Calculated properties

Experimentally, CaSO4 (anhydrite, Cmcm) has a formation enthalpy of -342.4 kcal/mol (298 K). We ran GGA-PBEsol on CaSO4 (I4_1/amd) and found that its heat of formation is -2.32 eV atom⁻¹. When AlGaMgSe2Te2 (P1) is calculated with SevenNet-0 (machine-learned potential), the bulk modulus K is 27 GPa. When In2MgSe2Te2 (C2) is calculated with GGA-PBEsol, the heat of formation is -0.56 eV atom⁻¹. Experimentally, CoSi2 (Fm-3m) has a volume of 12.87 Å³/atom (diffraction). When CaF2-type CoSi2 is calculated with SG4, the volume is 12.5 Å³/atom. When CuGa3Sb2Te2 (P-4m2) is calculated with PET-MAD-S 1.6 (machine-learned potential), the heat of formation is -0.29 eV atom⁻¹. We ran SevenNet-l3i5+D3(BJ) (machine-learned potential) on ordered Mg0.5Cd0.25Hg0.25Te (P3m1) (+2% biaxial strain in the (0001) plane) (remark: without LO-TO splitting) and found that its maximum zone-center phonon frequency (no LO-TO splitting) is 237 cm^-1. When Sn2GePb9 (P3m1) is calculated with rMS-RPBEl, the volume is 39.5 Å³/atom. When Ag2Se3Mo3O16 (C2) is calculated with SevenNet-l3i5 (machine-learned potential), the lowest zone-center optical phonon frequency (negative if imaginary) is -34.59 cm^-1. Measurements on GaP (F-43m) find a refractive index of 3.209 (at 775 nm). Measurements on GaP (zincblende, F-43m) find an electronic permittivity of 9 (298 K). When wurtzite GaP is calculated with r²SCAN, the lowest zone-center optical phonon frequency (negative if imaginary) is 81.77 cm^-1, the ⟨ε∞⟩ is 9.192 and the long-wavelength refractive index n∞ averaged over polarisation directions is 3.032. When Hf3TiZr4N2 (Fmmm) is calculated with GGA-PBEsol, the longitudinal wave velocity of the polycrystalline aggregate is 5.262 km/s, the shear sound speed (polycrystalline) is 2.931 km/s and the θD from elastic constants is 374.4 K. When InGeSbTe3 (P3m1) is calculated with vdW-DF3-opt1 (remark: doubtful: the gap is so narrow that the bands may be crossed or inverted), the computed bandgap is 0.03 eV. When intermetallic TaNi2Al (Fm-3m) is calculated with optB88-vdW, the volume is 13.3 Å³/atom.